{"formula": "rhombohedral Pb3CdSnTe5", "sg": "R3m", "case": "+1.6% biaxial strain in the (0001) plane", "xc": "PBEsol", "average volume per atom [Å³ per atom]": 32.0}
{"formula": "hexagonal ZrAu2Al", "sg": "P63/mmc", "xc": "PBEsol", "average volume per atom [Å³ per atom]": 18.1}
{"formula": "MoCu8", "sg": "I4/mmm", "xc": "GFN1-xTB (tight binding)", "average volume per atom [Å³ per atom]": 15.5}
{"formula": "Sc2RuFeO6", "sg": "P4/mmm", "xc": "MACE-MPA-0 (machine-learned potential)", "average volume per atom [Å³ per atom]": 11.6}
{"formula": "orthorhombic ordered In0.25Ga0.75P0.25Sb0.75", "sg": "Amm2", "case": "+3% biaxial strain in the (100) plane", "xc": "r2SCAN", "average volume per atom [Å³ per atom]": 29.3}
{"formula": "monoclinic C13H10N4O5", "sg": "C2", "case": "at 1 GPa", "xc": "rVV10", "average volume per atom [Å³ per atom]": 9.1, "expt.": "C13H10N4O5 (C2) at ambient pressure: volume 9.89 Å³/atom (120 K, diffraction)"}
{"formula": "C15 KBi2", "xc": "MACE-MPA-0 (machine-learned potential)", "average volume per atom [Å³ per atom]": 36.8}
{"formula": "V5ReRu4", "sg": "P4/mmm", "xc": "optB88-vdW", "average volume per atom [Å³ per atom]": 13.7}
{"formula": "BeO", "sg": "P42/mnm", "case": "+3% biaxial strain in the (100) plane", "xc": "HSE06", "average volume per atom [Å³ per atom]": 7.4, "expt.": "unstrained BeO (P42/mnm): volume 6.97 Å³/atom (diffraction)"}
{"formula": "Au5Zn", "sg": "P-62m", "xc": "OFR2", "average volume per atom [Å³ per atom]": 16.7}
{"formula": "triclinic C4Cl4S3", "sg": "P-1", "case": "at 2 GPa", "xc": "rVV10", "average volume per atom [Å³ per atom]": 18.4, "expt.": "C4Cl4S3 (P-1) at ambient pressure: volume 21.18 Å³/atom (180 K, diffraction)"}
{"formula": "TlSe-type In0.5Ga0.5Te", "case": "-3% biaxial strain in the (100) plane", "xc": "MACE-MPA-0 (machine-learned potential)", "average volume per atom [Å³ per atom]": 30.5}
{"formula": "Pb4MgSe4Te", "sg": "R3m", "xc": "PBEsol", "average volume per atom [Å³ per atom]": 27.8}
{"formula": "hexagonal scandium disilicide", "sg": "P6/mmm", "xc": "r2SCAN", "average volume per atom [Å³ per atom]": 16.9, "expt.": "volume 15.02 Å³/atom (diffraction)"}
{"formula": "infinite-layer SrCuO2", "sg": "P4/mmm", "xc": "PBEsol", "average volume per atom [Å³ per atom]": 12.9}
{"formula": "cubic LiVPtZn", "sg": "F-43m", "xc": "PBEsol", "average volume per atom [Å³ per atom]": 13.1}